Calculated properties

Formula	Space group	Case	Method	Remark	Highest zone-center phonon frequency [cm-1]	observed
MgY2Te4	R-3m, rhombohedral	-	r2SCAN+D3(BJ)	without LO-TO splitting	241	-
RbC2N2Br	C2/m, monoclinic	-	PBEsol	without LO-TO splitting	2138	-
Nb2Cr3Mo	R-3m	-	PET-OMat-S (machine-learned potential)	without LO-TO splitting	377	-
Mg2Zn4S5Se	Pmm2, orthorhombic	-	MACE-MPA-0 (machine-learned potential)	without LO-TO splitting	307	-
TiRhAl	P63/mmc, hexagonal	-	r²SCAN	without LO-TO splitting	336	-
2H-YCuO2	P63/mmc	+1.6% uniaxial strain along [0001]	r²SCAN	without LO-TO splitting	712	-
Li2MgZnH6	R3, rhombohedral	-	PBEsol	without LO-TO splitting	1427	-
KGeP	R3m, rhombohedral	-	PBEsol	without LO-TO splitting	353	-
HfTiCu	I4mm, tetragonal	-	PBEsol	without LO-TO splitting	246	-
Ta2Co	I4/mcm, tetragonal	under biaxial strain of -3% in the (001) plane, other dimensions fixed	r²SCAN	without LO-TO splitting	347	-
In5AlP4Sb2	P3m1, trigonal	+1.5% strain applied along the [1-100] axis	SevenNet-l3i5 (machine-learned potential)	without LO-TO splitting	408	-
MoPt3Al2	P4/mmm, tetragonal	-	HSE12s	without LO-TO splitting	361	-
SrYScTe4	P2/m, monoclinic	+2.4% equibiaxial strain in (001)	HSE06	without LO-TO splitting	219	-
CoPd3	P4/mmm	+2% biaxial strain in the (001) plane, other dimensions held	CHGNet 0.3.0 (machine-learned potential)	without LO-TO splitting	159	-
TaPt	Cmcm, orthorhombic	+3% equibiaxial strain in (010)	PBEsol	without LO-TO splitting	172	-
La3CuN	P4/mmm	-	PET-OMat-S (machine-learned potential)	without LO-TO splitting	336	-
YMgAl4	F-43m, cubic	-	N12	without LO-TO splitting	409	-
B2 LuZn	Pm-3m, cubic	-	HSE06	without LO-TO splitting	141	-
BaMgPd2Zn2	P-3m1, trigonal	+1% equibiaxial strain in (11-20)	HSE06	without LO-TO splitting	234	-
MgV2Te4	C2/m, monoclinic	-	PBEsol	without LO-TO splitting	262	-
GaAl3N3As	Cm, monoclinic	under 8 GPa	r²SCAN	without LO-TO splitting	684	-
ordered Cs2Se0.5Te0.5	R-3m, rhombohedral	-	r²SCAN	without LO-TO splitting	95	-
beta-hafnium molybdate	-	-1% equibiaxial strain in (001)	r²SCAN	without LO-TO splitting	1026	-
ordered Ga0.2In0.8As	Cm, monoclinic	-	PBEsol	without LO-TO splitting	243	Ga0.2In0.8As (alloy, F-43m): highest zone-centre phonon 250 cm⁻¹ (far-infrared reflectivity)
LaIr2	Fd-3m, cubic	-	optB88-vdW	without LO-TO splitting	190	-
Tl2HfBr2I4	C2/m, monoclinic	-	r²SCAN	without LO-TO splitting	199	-
ordered BaGe1.5Sn0.5	Pmm2, orthorhombic	-	PET-OMat-S (machine-learned potential)	without LO-TO splitting	179	-
ordered Hf0.5Zr0.5O2	I-4m2, tetragonal	under 10 GPa	PBEsol	without LO-TO splitting	687	-
Ca3W2N6	I4/mmm, tetragonal	under biaxial strain of -3.6% in the (001) plane, other dimensions fixed	PBEsol	without LO-TO splitting	933	-
Cr2In	I4/mmm, tetragonal	-	PET-OMat-S (machine-learned potential)	without LO-TO splitting	280	-
Sc2AlN3	I4/mmm, tetragonal	-	PBEsol	without LO-TO splitting	710	-
CaGe2O5	P-1	-2% biaxial strain in the (100) plane	PET-OMat-S (machine-learned potential)	without LO-TO splitting	841	-